{"formula": "LiNbO3-type ZnTiO3", "sg": "R3c", "experimental value": "ZnTiO3 (R-3): band gap 3.1 eV", "xc": "HSE06", "calculated band gap [eV]": 4.57}
{"formula": "LiBa2ZrN3", "sg": "P4/nmm", "case": "no spin", "xc": "r²SCAN", "density [g/cm³]": 5.51, "cohesive energy [eV/atom]": 4.68}
{"formula": "Al2GeAs2Te", "sg": "R3m", "xc": "r²SCAN", "net magnetic moment [μB per atom]": 0.00}
{"formula": "NbSeI₃", "sg": "P2/c, No. 13", "xc": "r2SCAN+rVV10", "calculated band gap [eV]": 0.89}
{"formula": "cubic CsPbCl3", "sg": "Pm-3m", "xc": "HSEsol", "calculated band gap [eV]": 2.52}
{"formula": "Cs₄Sb₂I₃Cl₉", "sg": "P4mm, No. 99", "xc": "HSEsol", "volume [Å³ per atom]": 34.9}
{"formula": "Ba₂MgIrO₆", "sg": "Fm3̄m, No. 225", "xc": "r²SCAN", "largest atomic moment [μB]": 1.10, "magnetisation [T]": 0.00, "lead of parallel spins over the best other order [meV per magnetic atom]": -65.5}
{"formula": "La₂NiGaI", "sg": "P6̄m2, No. 187", "xc": "r²SCAN", "density [g/cm³]": 6.33, "cohesive energy [eV/atom]": 4.33}
{"formula": "Na₂TeI₆", "sg": "P3̄1c, No. 163", "xc": "HSE06", "calculated band gap [eV]": 2.64}
{"formula": "Cr₃BC", "sg": "Cmcm, No. 63", "xc": "r²SCAN", "bulk modulus [GPa]": 205}
{"formula": "Ba3Ag2AuBi3", "sg": "Cmcm", "case": "no spin", "xc": "r²SCAN", "formation energy [eV per atom]": -0.84}
{"formula": "D019 MoCo₃", "experimental value": "volume 11.69 Å³/atom (diffraction)", "xc": "PBE", "volume [Å³ per atom]": 11.5}
{"formula": "RbMnBr3", "sg": "Pm-3m", "experimental value": "RbMnBr3 (CsNiCl3 type, P63/mmc): density 3.98 g/cm³ (298 K, pycnometry)", "xc": "r²SCAN", "density [g/cm³]": 4.16, "energy above competing phases [meV/atom]": 22, "cohesive energy [eV/atom]": 3.14}
{"formula": "TiV₂B₄C", "sg": "P6₃/mmc, No. 194", "xc": "r²SCAN", "bulk modulus [GPa]": 278}
{"formula": "KMoF₄", "sg": "C2/c, No. 15", "xc": "r²SCAN", "density [g/cm³]": 3.70, "energy above competing phases [meV/atom]": 38, "cohesive energy [eV/atom]": 4.44}
{"formula": "CaFeVO5", "sg": "C2/c", "xc": "r²SCAN", "largest altermagnetic splitting [eV]": 0.20, "mean altermagnetic splitting [eV]": 0.041, "lead of the best altermagnetic order over the best other [meV per magnetic atom]": 2.3}
{"formula": "Ra₂BiPaO₆", "sg": "R3̄, No. 148", "xc": "HSE06", "calculated band gap [eV]": 4.04}
{"formula": "Bi₄Au₂O₉", "sg": "P4̄2₁c, No. 114", "xc": "r2SCAN+rVV10", "density [g/cm³]": 10.11, "energy above competing phases [meV/atom]": 16, "cohesive energy [eV/atom]": 3.89}
{"formula": "LiTlS₂", "sg": "I4̄2d, No. 122", "xc": "r2SCAN+rVV10", "density [g/cm³]": 4.91, "energy above competing phases [meV/atom]": -18, "cohesive energy [eV/atom]": 3.28}
{"formula": "NaCuFe₄O₈", "sg": "R3m, No. 160", "xc": "r²SCAN", "largest atomic moment [μB]": 3.84, "magnetisation [T]": 0.92, "lead of parallel spins over the best other order [meV per magnetic atom]": -139}
{"formula": "VIrSi", "sg": "Pnma, No. 62", "xc": "r²SCAN", "density [g/cm³]": 10.69, "energy above competing phases [meV/atom]": -119, "cohesive energy [eV/atom]": 6.29, "states at Fermi level [per eV per atom]": 0.07}
{"formula": "CsNbMo2S6", "sg": "Pmm2", "xc": "r2SCAN+rVV10", "density [g/cm³]": 4.18, "energy above competing phases [meV/atom]": 34, "cohesive energy [eV/atom]": 5.03}
{"formula": "RuSbS", "sg": "P2₁/c, No. 14", "xc": "PBE", "bulk modulus [GPa]": 132}
{"formula": "MgAl₆P₆Te", "sg": "Cmc2₁, No. 36", "xc": "r²SCAN", "formation energy [eV per atom]": -0.73}